Calculated properties

iron palladium (FePd) in R-3m, no. 166, (0001)-plane biaxial strain: -2%
functional: DFT-PBE
magnetic moment: 1.57 μB/atom
expt.: unstrained Fe0.5Pd0.5 (alloy, Fm-3m): saturation moment per atom 1.586 μB

KLaZr2O6 in Amm2, no. 38
functional: SCAN
calculated band gap: 3.76 eV

SbGaAl6N8 in Pm, no. 6
functional: DFT-PBEsol
calculated band gap: 0.00 eV

diniobium pentoxide (Nb2O5) in P2/m, no. 10
functional: PET-OMat-S (machine-learned potential)
volume: 14.4 Å³/atom
expt.: Nb2O5 (C2/c): volume 11.91 Å³/atom (diffraction)

Al2InGaO6 in P-3m1, no. 164
functional: DFT-PBEsol
volume: 10.3 Å³/atom

platinous sulfide (PtS) in P42/m, no. 84
functional: DFT-PBE
remark: doubtful: the gap is so narrow that the bands may be inverted
hole mass (harmonic mean over directions): 0.689 m_e

CdSnSi2O7 in C2
functional: PBE0
calculated band gap: 5.04 eV

cubic lead(II) titanate, starting symmetry: Pmmm
functional: MS2
calculated smallest direct gap: 1.855 eV